First-principles data

[DFT-LDA] calcium lead niobium oxide CaPbNb2O6 (P4mm, No. 99) (remark: doubtful: it includes the strain energy of another functional's geometry): ΔEf = -2.68 eV/atom
[optB88-vdW] HfMoS3Te (P3m1, No. 156): DOS near EF (about ±0.2 eV) = 0.241 states/eV per atom
[DFT (PBE)] ordered Mg0.5Zn0.5O (P3m1, No. 156), +1.5% (0001) biaxial strain: orientationally averaged effective hole mass (harmonic average) = 1.127 m₀
[DFT (PBE)] scandium indium gallium oxide ScIn2GaO6 (R3, No. 146), -3.6% (0001) biaxial strain: strain component in the direction normal to (0001) = 3.422 %
[DFT (PBEsol)] MnNiC2O6 (R-3, No. 148) (remark: doubtful): electron effective mass m* = 5.56 m₀
[GW (G₀W₀@PBE)] scandium indium aluminum nitride ScInAl2N4 (Pm, No. 6): calculated electronic band gap = 3.35 eV
[MACE-MPA-0 (machine-learned potential)] aluminum orthotantalate (AlTaO4) (Cmc2_1, No. 36), +0.75% (001) biaxial strain: volume = 12.3 Å3/atom [measured: unstrained AlTaO4 (C2/m): volume = 11.73 Å³/atom (diffraction)]
[AM05] Ta5NbC3N3 (Imm2, No. 44): DOS near EF (about ±0.4 eV) = 0.323 states/eV per atom
[DFT (PBEsol)] BiSb3Se2Te4, isolated sheet, uniaxial Δa/a0 = -0.5%, with a the shortest lattice vector: resulting in-plane strain in the transverse direction = 0.111 %
[DFT (PBE)] TaNbN2 (Pmmn): ΔEf = -0.95 eV/atom
[PET-OMat-S (machine-learned potential)] Cd3Zn2Se4Te (Cm, No. 8): ΔEf = -0.61 eV/atom
[DFT (PBE)] chalcopyrite copper thiogallate (I-42d, No. 122): volume = 19.5 Å3/atom [measured: volume = 18.72 Å³/atom (diffraction)]
[DFT (PBEsol)] intermetallic MoAg (Cmmm, No. 65), -1.6% (001) biaxial strain: a = 3.348 angstrom, cell parameter along the b axis = 3.951 angstrom, lattice constant c = 4.677 angstrom, ρ_calc = 10.94 g cm⁻³, avg. NN distance rNN = 2.589 angstrom, shortest Mo–X distance (X in the first shell) = 2.589 angstrom
[DFT (PBEsol)] strontium copper oxide Sr2Cu3O5 (Immm, No. 71), ε_biax = -3% in the (100) plane, all other strains zero: DOS near EF (about ±0.2 eV) = 0.396 states/eV per atom, strain energy = 29.17 meV/atom, avg. in-plane stress (+ = tension) = -13.43 GPa
[PET-OMAD-S (machine-learned potential)] lanthanum palladium arsenide LaPd2As2 (I4/mmm, No. 139), +1% (001) biaxial strain: volume = 19.3 Å3/atom
[DFT (PBE)] strontium iron tungsten oxide Sr3FeWO7 (I4mm, No. 107), shear strain of +5.4% between the [001] and [110] directions: avg. NN distance rNN = 2.094 angstrom, shortest O–X distance (X in the first shell) = 1.869 angstrom, maximum first-shell O–neighbour separation r_max = 2.037 angstrom
[PET-OMat-S (machine-learned potential)] titanium vanadium niobium oxide TiV2NbO8 (Cmmm, No. 65), -0.5% (001) biaxial strain: strain energy = 0.517 meV/atom, avg. in-plane stress (+ = tension) = -1.432 GPa
[PBE+U] strontium scandium vanadium oxide Sr2ScVO6 (P2_1/c, No. 14): volume = 12.6 Å3/atom
[PBEsol+D3(BJ)] indium(II) telluride (InTe), isolated sheet: ionization energy = 5.53 eV
[DFT (PBE)] Zr2N2O (I4/mmm, No. 139): Voigt–Reuss–Hill shear modulus = 39.24 GPa, Young's modulus (Voigt–Reuss–Hill average) = 108.2 GPa, highest Γ-point phonon frequency of the simulation cell = 803.8 cm-1, Poisson's ratio (Voigt–Reuss–Hill average) = 0.379, longitudinal sound velocity vl (polycrystalline) = 6.938 km s⁻¹, polycrystalline transverse sound velocity = 3.060 km s⁻¹
[DFT (PBE)] MoGeSi (I4mm, No. 107) (remark: without LO-TO splitting): highest phonon wavenumber at q = 0 (without LO–TO splitting) = 349 cm-1
[vdW-DF] copper iron phosphide CuFeP (P-62m, No. 189): DOS near EF (about ±0.2 eV) = 0.519 states/eV per atom, spin polarization ratio near the Fermi energy = 0.52 %, max. atomic spin moment ms = 2.029 μ_B
[DFT (PBE)] niobium copper silicide Nb5Cu4Si4 (I4/m, No. 87), +1% (001) biaxial strain: volume = 14.7 Å3/atom [measured: unstrained Nb5Cu4Si4 (I4/m): volume = 14.38 Å³/atom (diffraction)]
[DFT-LDA] intermetallic Ru2Co2Ni (R3m, No. 160), lattice parameters set to Fe2Co2Ni values: DOS near EF (about ±0.2 eV) = 1.260 states/eV per atom, spin polarization ratio near the Fermi energy = -18.71 %, max. atomic spin moment ms = 1.429 μ_B
[SevenNet-l3i5 (machine-learned potential)] Pb2NbTiO6 (P4/mmm): ΔEf = -2.12 eV/atom
[r2SCAN meta-GGA] BaPb2Ti3O9 (Cmmm) (remark: doubtful): electron effective mass m* = 0.69 m₀
[DFT-LDA] GeO (P4/nmm) (remark: without LO-TO splitting): highest phonon wavenumber at q = 0 (without LO–TO splitting) = 518 cm-1
[RPBE] lutetium orthotantalate (LuTaO4) (P-4m2, No. 115), at 9 gigapascals: calculated minimum direct energy gap = 2.647 eV
[DFT (PBE)] Ta7WC6Si2 (Cm, No. 8): ΔEf = -0.33 eV/atom
[r2SCAN meta-GGA] Na2Mg2CSe (Pmm2, No. 25): DOS near EF (about ±0.2 eV) = 0.044 states/eV per atom
[HSE06@PBE] Hg4SnGeSe8 (C2, No. 5), +2.4% uniaxial deformation along [010]: calculated electronic band gap = 0.99 eV
[vdW-DF-cx] intermetallic AgCo2 (P-3m1, No. 164) (remark: without LO-TO splitting): highest phonon wavenumber at q = 0 (without LO–TO splitting) = 290 cm-1